DFT results

With SevenNet-l3i5 (machine-learned potential), we obtain for C15 ScAl2 [Fd-3m] an average volume per atom of 18.2 Å³ per atom.
With DFT-PBEsol, we obtain for orthorhombic SiGe [Imm2] an average volume per atom of 21.3 Å³ per atom.
Calculations on monoclinic GST [Cm] with DFT-r2SCAN yield an average volume per atom of 31.8 Å³ per atom.
Calculations on hexagonal Ni<sub>6</sub>Si<sub>2</sub>Ge [P-6] (external pressure of 5 GPa) with DFT (LDA) yield an average volume per atom of 10.4 Å³ per atom.
With DFT-PBE, we obtain for orthorhombic CoNiPtSi6 [Imm2] an average volume per atom of 14.1 Å³ per atom.
Calculations on stannite Cu<sub>2</sub>HgGeS<sub>4</sub> [I-42m] (ε<sub>biax</sub> = +0.75% in the (001) plane) with SevenNet-0+D3(BJ) (machine-learned potential) yield an average volume per atom of 19.7 Å³ per atom. As measured, unstrained Cu2HgGeS4 (I-42m) has a volume of 19.84 Å³/atom (diffraction).
Calculations on tetragonal Cs<sub>2</sub>AgGaCl<sub>6</sub> [P4/mmm] (external pressure of 4 GPa) with DFT-PBEsol yield an average volume per atom of 24.0 Å³ per atom.
With DFT-PBEsol, we obtain for tetragonal copper(I) chloride [I4<sub>1</sub>/amd] an average volume per atom of 20.2 Å³ per atom. Experiment gives CuCl (P63mc) a volume of 21.25 Å³/atom (diffraction).
With GFN1-xTB (tight binding), we obtain for SnSiGe2 [R3m] an average volume per atom of 25.3 Å³ per atom.
With DFT-r2SCAN, we obtain for orthorhombic Zr<sub>2</sub>TiSiO<sub>8</sub> [Cmmm] ([100] axis strained uniaxially by -3%) an average volume per atom of 10.7 Å³ per atom.
With DFT-PBE, we obtain for fcc palladium an average volume per atom of 15.4 Å³ per atom. When Pd (Fm-3m) is measured, the volume is 14.71 Å³/atom (diffraction).
With PET-OMat-S (machine-learned potential), we obtain for ReO3-type tungsten trioxide (ε<sub>biax</sub> = -0.5% in the (001) plane) an average volume per atom of 14.2 Å³ per atom. When unstrained WO3 (P21/c) is measured, the volume is 13.22 Å³/atom (diffraction).